First-principles data

Q: What does Boltzmann equation in the hybrid HSE06 give for Cu2HgSnTe3Se (space group Cm) (temperature: 300) (remark: k-mesh untested)?
A: The mean phonon thermal conductivity at room temperature from Boltzmann transport with the HSE06 hybrid functional is 2.16 W/m·K, the LTC in the most thermally resistive direction at room temperature from the phonon Boltzmann equation at the HSE06 level is 1.90 W/m·K and the κph anisotropy ratio (max/min, 300 K, HSE06-BTE) is 1.28.

Q: What does Boltzmann equation in the hybrid HSE06 give for ZnAs (space group Pbca, #61) (temperature: 300)?
A: The mean phonon thermal conductivity at room temperature from Boltzmann transport with the HSE06 hybrid functional is 3.20 W/m·K, the LTC in the most thermally resistive direction at room temperature from the phonon Boltzmann equation at the HSE06 level is 2.86 W/m·K, the κph anisotropy ratio (max/min, 300 K, HSE06-BTE) is 1.21, the mean relative phonon linewidth at room temperature (BTE, HSE06) is 3.60 % and the ratio of coherences' conductivity κC to total lattice thermal conductivity at room temperature (Boltzmann equation, HSE06) is 6.43 %.
As measured, it has a thermal conductivity of 2 W/(m K) (295 K, total conductivity measured at 2-400 K).

Task: estimate the Boltzmann equation in the hybrid HSE06 result for In2S3 (space group R-3c, #167) (temperature: 300).
Answer: mean phonon thermal conductivity at room temperature from Boltzmann transport with the HSE06 hybrid functional 3.42 W/m·K, LTC in the most thermally resistive direction at room temperature from the phonon Boltzmann equation at the HSE06 level 3.14 W/m·K, κph anisotropy ratio (max/min, 300 K, HSE06-BTE) 1.27, mean relative phonon linewidth at room temperature (BTE, HSE06) 3.30 % and ratio of coherences' conductivity κC to total lattice thermal conductivity at room temperature (Boltzmann equation, HSE06) 7.17 %

Task: estimate the Boltzmann equation in the hybrid HSE06 result for Al4GeO8 (space group C2/m) (temperature: 300).
Answer: mean phonon thermal conductivity at room temperature from Boltzmann transport with the HSE06 hybrid functional 26.47 W/m·K, LTC in the most thermally resistive direction at room temperature from the phonon Boltzmann equation at the HSE06 level 15.96 W/m·K, κph anisotropy ratio (max/min, 300 K, HSE06-BTE) 2.55, average frequency-normalised phonon broadening at room temperature at the HSE06 level 0.8 % and ratio of coherences' conductivity κC to total lattice thermal conductivity at room temperature (Boltzmann equation, HSE06) 1.85 %

Task: estimate the Boltzmann equation in the hybrid HSE06 result for monticellite (MgCaSiO4) (space group Pnma, #62) (temperature: 300).
Answer: mean phonon thermal conductivity at room temperature from Boltzmann transport with the HSE06 hybrid functional 5.97 W/m·K, LTC in the most thermally resistive direction at room temperature from the phonon Boltzmann equation at the HSE06 level 4.42 W/m·K, κph anisotropy ratio (max/min, 300 K, HSE06-BTE) 1.53, mean relative phonon linewidth at room temperature (BTE, HSE06) 1.74 % and ratio of coherences' conductivity κC to total lattice thermal conductivity at room temperature (Boltzmann equation, HSE06) 7.35 %
Experiment gives it a thermal conductivity of 3.31 W/(m K) (polycrystal, 98.3% dense, 308 K, steady state on a machined disk).

Task: estimate the Boltzmann equation in the hybrid HSE06 result for SnGa2Te (space group I-42d, #122) (temperature: 300).
Answer: mean phonon thermal conductivity at room temperature from Boltzmann transport with the HSE06 hybrid functional 8.41 W/m·K, LTC in the most thermally resistive direction at room temperature from the phonon Boltzmann equation at the HSE06 level 7.68 W/m·K, κph anisotropy ratio (max/min, 300 K, HSE06-BTE) 1.14, mean relative phonon linewidth at room temperature (BTE, HSE06) 1.23 % and ratio of coherences' conductivity κC to total lattice thermal conductivity at room temperature (Boltzmann equation, HSE06) 1.64 %

Task: estimate the Boltzmann equation in the hybrid HSE06 result for hexagonal Y2O3 (space group P-3m1, #164) (temperature: 300).
Answer: mean phonon thermal conductivity at room temperature from Boltzmann transport with the HSE06 hybrid functional 5.08 W/m·K, LTC in the most thermally resistive direction at room temperature from the phonon Boltzmann equation at the HSE06 level 5.03 W/m·K, κph anisotropy ratio (max/min, 300 K, HSE06-BTE) 1.01, mean relative phonon linewidth at room temperature (BTE, HSE06) 3.93 % and ratio of coherences' conductivity κC to total lattice thermal conductivity at room temperature (Boltzmann equation, HSE06) 7.38 %
Experimentally, Y2O3 (Ia-3) has a thermal conductivity of 13.5 W/(m K) (approximate value).

Task: estimate the Boltzmann equation in the hybrid HSE06 result for V3ScO9 (space group P21/m, #11) (temperature: 300).
Answer: mean phonon thermal conductivity at room temperature from Boltzmann transport with the HSE06 hybrid functional 3.54 W/m·K, LTC in the most thermally resistive direction at room temperature from the phonon Boltzmann equation at the HSE06 level 2.55 W/m·K, κph anisotropy ratio (max/min, 300 K, HSE06-BTE) 1.64, mean relative phonon linewidth at room temperature (BTE, HSE06) 2.35 % and ratio of coherences' conductivity κC to total lattice thermal conductivity at room temperature (Boltzmann equation, HSE06) 15.95 %

Task: estimate the Boltzmann equation in the hybrid HSE06 result for spinel CrLiGeO4 (space group Imma, #74) (temperature: 300) (remark: without scattering by spins).
Answer: mean phonon thermal conductivity at room temperature from Boltzmann transport with the HSE06 hybrid functional 26.95 W/m·K, LTC in the most thermally resistive direction at room temperature from the phonon Boltzmann equation at the HSE06 level 23.74 W/m·K and κph anisotropy ratio (max/min, 300 K, HSE06-BTE) 1.24

Q: What does Boltzmann equation in the hybrid HSE06 give for ScCuBaS3 (space group Cmcm, #63) (temperature: 300)?
A: The mean phonon thermal conductivity at room temperature from Boltzmann transport with the HSE06 hybrid functional is 2.88 W/m·K, the LTC in the most thermally resistive direction at room temperature from the phonon Boltzmann equation at the HSE06 level is 2.14 W/m·K, the κph anisotropy ratio (max/min, 300 K, HSE06-BTE) is 1.91, the mean relative phonon linewidth at room temperature (BTE, HSE06) is 2.35 % and the ratio of coherences' conductivity κC to total lattice thermal conductivity at room temperature (Boltzmann equation, HSE06) is 6.14 %.

Q: What does Boltzmann equation in the hybrid HSE06 give for cubic Mg2Si (temperature: 300)?
A: The mean phonon thermal conductivity at room temperature from Boltzmann transport with the HSE06 hybrid functional is 11.63 W/m·K, the LTC in the most thermally resistive direction at room temperature from the phonon Boltzmann equation at the HSE06 level is 11.63 W/m·K, the κph anisotropy ratio (max/min, 300 K, HSE06-BTE) is 1.00, the mean relative phonon linewidth at room temperature (BTE, HSE06) is 1.50 % and the ratio of coherences' conductivity κC to total lattice thermal conductivity at room temperature (Boltzmann equation, HSE06) is 1.00 %.
Experiment gives it a thermal conductivity of 8 W/(m K) (300 K, lattice part, approximate).

Task: estimate the Boltzmann equation in the hybrid HSE06 result for scheelite-type WSrO4 (temperature: 300).
Answer: mean phonon thermal conductivity at room temperature from Boltzmann transport with the HSE06 hybrid functional 2.57 W/m·K, LTC in the most thermally resistive direction at room temperature from the phonon Boltzmann equation at the HSE06 level 2.51 W/m·K, κph anisotropy ratio (max/min, 300 K, HSE06-BTE) 1.03, mean relative phonon linewidth at room temperature (BTE, HSE06) 2.43 % and ratio of coherences' conductivity κC to total lattice thermal conductivity at room temperature (Boltzmann equation, HSE06) 9.68 %
When it is measured, the thermal conductivity is 3 W/(m K) (single crystal, 298 K).

Q: What does Boltzmann equation in the hybrid HSE06 give for RhSbO4 (space group Cmmm, #65) (temperature: 300)?
A: The mean phonon thermal conductivity at room temperature from Boltzmann transport with the HSE06 hybrid functional is 57.26 W/m·K, the LTC in the most thermally resistive direction at room temperature from the phonon Boltzmann equation at the HSE06 level is 37.47 W/m·K, the κph anisotropy ratio (max/min, 300 K, HSE06-BTE) is 2.22, the mean relative phonon linewidth at room temperature (BTE, HSE06) is 0.60 % and the ratio of coherences' conductivity κC to total lattice thermal conductivity at room temperature (Boltzmann equation, HSE06) is 0.00 %.

Q: What does Boltzmann equation in the hybrid HSE06 give for CdAlSbS (space group Pmn21) (temperature: 300, grain: 20)?
A: The mean phonon thermal conductivity at room temperature from Boltzmann transport with the HSE06 hybrid functional is 8.16 W/m·K, the LTC in the most thermally resistive direction at room temperature from the phonon Boltzmann equation at the HSE06 level is 6.83 W/m·K, the κph anisotropy ratio (max/min, 300 K, HSE06-BTE) is 1.38, the mean relative phonon linewidth at room temperature (BTE, HSE06) is 1.09 %, the ratio of coherences' conductivity κC to total lattice thermal conductivity at room temperature (Boltzmann equation, HSE06) is 0.61 % and the κl,avg (HSE06, T = 300 K, grain size 20 nm) is 1.705 W/m·K.

Task: estimate the Boltzmann equation in the hybrid HSE06+D3 result for Mg2Ga2S5 (space group P-3m1) (temperature: 300).
Answer: mean phonon thermal conductivity at room temperature from Boltzmann transport with the HSE06 hybrid functional 11.54 W/m·K, LTC in the most thermally resistive direction at room temperature from the phonon Boltzmann equation at the HSE06 level 2.18 W/m·K, κph anisotropy ratio (max/min, 300 K, HSE06-BTE) 7.43, mean relative phonon linewidth at room temperature (BTE, HSE06) 1.26 % and ratio of coherences' conductivity κC to total lattice thermal conductivity at room temperature (Boltzmann equation, HSE06) 1.66 %

Task: estimate the Boltzmann equation in the hybrid HSE06 result for MnZnF6 (space group R-3, #148) (temperature: 300) (remark: without scattering by spins).
Answer: mean phonon thermal conductivity at room temperature from Boltzmann transport with the HSE06 hybrid functional 3.43 W/m·K, LTC in the most thermally resistive direction at room temperature from the phonon Boltzmann equation at the HSE06 level 3.10 W/m·K and κph anisotropy ratio (max/min, 300 K, HSE06-BTE) 1.33

Task: estimate the Boltzmann equation in the hybrid HSE06 result for Cd2SiO4 (space group Pnma, #62) (temperature: 300).
Answer: mean phonon thermal conductivity at room temperature from Boltzmann transport with the HSE06 hybrid functional 3.73 W/m·K, LTC in the most thermally resistive direction at room temperature from the phonon Boltzmann equation at the HSE06 level 3.37 W/m·K, κph anisotropy ratio (max/min, 300 K, HSE06-BTE) 1.32, mean relative phonon linewidth at room temperature (BTE, HSE06) 2.38 % and ratio of coherences' conductivity κC to total lattice thermal conductivity at room temperature (Boltzmann equation, HSE06) 5.45 %

Q: What does Boltzmann equation in the hybrid HSE06 give for CuGd3O6 (space group P-1, #2) (temperature: 300) (remark: without scattering by spins)?
A: The mean phonon thermal conductivity at room temperature from Boltzmann transport with the HSE06 hybrid functional is 3.52 W/m·K, the LTC in the most thermally resistive direction at room temperature from the phonon Boltzmann equation at the HSE06 level is 2.96 W/m·K and the κph anisotropy ratio (max/min, 300 K, HSE06-BTE) is 1.30.

Q: What does Boltzmann equation in the hybrid HSE06 give for PbVO3 (space group P4mm) (temperature: 300) (remark: without scattering by spins)?
A: The mean phonon thermal conductivity at room temperature from Boltzmann transport with the HSE06 hybrid functional is 10.93 W/m·K, the LTC in the most thermally resistive direction at room temperature from the phonon Boltzmann equation at the HSE06 level is 6.79 W/m·K and the κph anisotropy ratio (max/min, 300 K, HSE06-BTE) is 1.91.

Task: estimate the Boltzmann equation in the hybrid HSE06 result for Cu3AsSe2S2 (space group Pmn21, #31) (temperature: 300).
Answer: mean phonon thermal conductivity at room temperature from Boltzmann transport with the HSE06 hybrid functional 2.31 W/m·K, LTC in the most thermally resistive direction at room temperature from the phonon Boltzmann equation at the HSE06 level 2.02 W/m·K, κph anisotropy ratio (max/min, 300 K, HSE06-BTE) 1.27, mean relative phonon linewidth at room temperature (BTE, HSE06) 4.14 % and ratio of coherences' conductivity κC to total lattice thermal conductivity at room temperature (Boltzmann equation, HSE06) 5.89 %

Task: estimate the Boltzmann equation in the hybrid HSE06 result for CuGa2AsTe2 (space group I-4m2) (temperature: 300).
Answer: mean phonon thermal conductivity at room temperature from Boltzmann transport with the HSE06 hybrid functional 11.76 W/m·K, LTC in the most thermally resistive direction at room temperature from the phonon Boltzmann equation at the HSE06 level 7.62 W/m·K, κph anisotropy ratio (max/min, 300 K, HSE06-BTE) 1.81, mean relative phonon linewidth at room temperature (BTE, HSE06) 0.77 % and ratio of coherences' conductivity κC to total lattice thermal conductivity at room temperature (Boltzmann equation, HSE06) 0.56 %

Q: What does Boltzmann equation in the hybrid HSE06 give for Ni3Na2O6 (space group C2/m, #12) (temperature: 300) (remark: without scattering by spins)?
A: The mean phonon thermal conductivity at room temperature from Boltzmann transport with the HSE06 hybrid functional is 11.59 W/m·K, the LTC in the most thermally resistive direction at room temperature from the phonon Boltzmann equation at the HSE06 level is 4.18 W/m·K and the κph anisotropy ratio (max/min, 300 K, HSE06-BTE) is 3.73.

Q: What does Boltzmann equation in the hybrid HSE06 give for high-temperature clinoenstatite (MgSiO3) (space group C2/c) (temperature: 300)?
A: The mean phonon thermal conductivity at room temperature from Boltzmann transport with the HSE06 hybrid functional is 7.49 W/m·K, the LTC in the most thermally resistive direction at room temperature from the phonon Boltzmann equation at the HSE06 level is 5.54 W/m·K, the κph anisotropy ratio (max/min, 300 K, HSE06-BTE) is 1.96, the mean relative phonon linewidth at room temperature (BTE, HSE06) is 1.67 % and the ratio of coherences' conductivity κC to total lattice thermal conductivity at room temperature (Boltzmann equation, HSE06) is 8.51 %.
Experimentally, MgSiO3 (enstatite, Pbca) has a thermal conductivity of 4.47 W/(m K) (293 K).

Q: What does Boltzmann equation in the hybrid HSE06 give for RuCa2H6 (space group Fm-3m, #225) (temperature: 300)?
A: The mean phonon thermal conductivity at room temperature from Boltzmann transport with the HSE06 hybrid functional is 17.03 W/m·K, the LTC in the most thermally resistive direction at room temperature from the phonon Boltzmann equation at the HSE06 level is 17.03 W/m·K, the κph anisotropy ratio (max/min, 300 K, HSE06-BTE) is 1.00, the mean relative phonon linewidth at room temperature (BTE, HSE06) is 1.49 % and the ratio of coherences' conductivity κC to total lattice thermal conductivity at room temperature (Boltzmann equation, HSE06) is 1.08 %.